Within DFT-r2SCAN, KSc29Zr6As28Te14 [P-3] is found to have a heat of formation of -1.45 eV per atom.
Within r2SCAN+U+rVV10, a (101̄1)-oriented trigonal MoTa₂O₆ surface [No. 162] is found to have a surface energy of 1.05 J/m2.
Within DFT-HSE06, trigonal GeSi₅C₆ [No. 157] is found to have a calculated energy gap of 3.20 eV.
Within the study of a defect (r2SCAN+rVV10, against HSE06's band edges), the point defect Hᵢ in monoclinic Be₂HgTe₃ [No. 9] is found to have a ΔHf of the defect at EF = E_VBM + Eg/2 in its most favorable growth limit of 1.65 eV.
Within r2SCAN+U+rVV10, trigonal SnCu₃K₂O₆ [No. 164] is found to have a heat of formation of -1.31 eV per atom.
Within DFT-r2SCAN, a (100)-oriented orthorhombic AlPd₄Ca surface [No. 65] is found to have an electron work function of 4.08 eV.
Within DFT-r2SCAN, a (110)-oriented D03 WTa₃ surface [No. 225] is found to have an electron work function of 4.83 eV.
Within DFT-r2SCAN, tetragonal Zr₂Si [No. 140] is found to have a calculated energy gap of 0.00 eV. Experiment gives Zr2Si (I4/mcm) a band gap of 0 eV (tetragonal, metallic, no gap).
Within DD-RSH-CAM with spin-orbit coupling, monoclinic WCa₂TeO₈ [No. 3] is found to have a calculated energy gap of 6.02 eV.
a (112)-oriented alpha-ThSi2-type LaSi₂ surface [No. 141] was studied in DFT-r2SCAN, where its surface energy equals 0.76 J/m2.
monoclinic Cr₂Sc₂C₃ [No. 12] was studied in DFT-r2SCAN (remark: the magnetic order is undecided), where its maximum local magnetic moment equals 0.41 μB, its μ0M equals 0.00 T, its abs((N_↑ − N_↓)/(N_↑ + N_↓)) at EF equals 0.00 % and its FM stabilisation energy against the most favourable competing order equals 0.0 meV per magnetic atom.
Within DFT-HSE06, tetragonal ZnNaSbSe₄ [No. 82] is found to have a calculated minimum direct band gap of 2.41 eV.
AuTlSb [Pna21] was studied in r2SCAN+rVV10, where its magnetic moment per atom equals 0.00 μB/atom.
tetragonal Ni₅Ca₄SrB₅N₅ [No. 85] was studied in r2SCAN+rVV10, where its atomic volume equals 11.8 Å³/atom.
Within r2SCAN+rVV10, orthorhombic GaSbO₄ [No. 30] is found to have an atomic volume of 10.5 Å³/atom.
Within DFT-r2SCAN, trigonal Cs₂TeO₃ [No. 150] is found to have a magnetic moment per atom of 0.00 μB/atom.
The (101) surface of Cu3AsSe2S2 [C2] was studied in DFT-r2SCAN, where its r2SCAN energy change on adsorption of CH₄ without dissociation equals -0.08 eV.
Within r2SCAN+rVV10, anti-ThCr2Si2-type BiGd₂O₂ is found to have a calculated energy gap of 0.00 eV.
tetragonal CaSb₂O₄ [No. 135] was studied in r2SCAN+rVV10, with faces that a learned potential relaxed and DFT didn't, where its E_form of a 5 nm particle from MLFF-relaxed slabs not re-relaxed in DFT equals -1.922 eV per atom.
cubic ZrBi₁₂O₂₀ [No. 197] was studied in DFT-r2SCAN, where its incompressibility equals 59 GPa.
tetragonal Be₂BaN₂ [No. 140] was studied in DFT-r2SCAN, where its atomic volume equals 13.4 Å³/atom.
Within DFT-r2SCAN, triclinic OsCr₇Pb₈O₃₂ [No. 1] (remark: the magnetic order is undecided) is found to have a magnetic moment per atom of 0.04 μB/atom.
Within rev-vdW-DF2, orthorhombic K₂GeAs₂ [No. 72] is found to have an atomic volume of 30.6 Å³/atom. In the lab, it shows a volume of 30.58 Å³/atom (diffraction).
Within DFT-HSE06, monoclinic PtZn₃₄HgTe₃₆ [No. 8] is found to have a calculated energy gap of 0.54 eV.